Computed values

We ran PBEsol on ilmenite-type MgGeO3 (R-3) (at 3 GPa) and found that its volume per atom is 9.6 Å³/atom. As measured, MgGeO3 (R-3) at ambient pressure has a volume of 9.67 Å³/atom (diffraction).

When platinum is calculated with r²SCAN, the volume per atom is 15.3 Å³/atom. Measurements on it find a volume of 15.08 Å³/atom (diffraction).

When hcp Zn (P63/mmc) is calculated with PET-OMAD-S (machine-learned potential), the volume per atom is 14.2 Å³/atom. As measured, it has a volume of 15.21 Å³/atom (diffraction).

We ran RPBE on zinc oxide (F-43m) (+3% [111] uniaxial strain) and found that its volume per atom is 12.8 Å³/atom. When unstrained ZnO (P63mc) is measured, the volume is 11.90 Å³/atom (293 K, diffraction).

We ran PBE+D3(BJ) on Hf2ZrSe3Te3 (Cm) (-2% [010] uniaxial strain) and found that its volume per atom is 26.4 Å³/atom.

We ran PET-OMat-S+D3(BJ) (machine-learned potential) on NaLi5As2 (P3m1) and found that its volume per atom is 16.3 Å³/atom.

When Ta4CN3 (Pm-3m) is calculated with SCAN, the volume per atom is 10.6 Å³/atom.

We ran PBEsol on CaIn2 (P6_3/mmc) ((10-10) in-plane biaxial strain of +0.5%) and found that its volume per atom is 26.4 Å³/atom.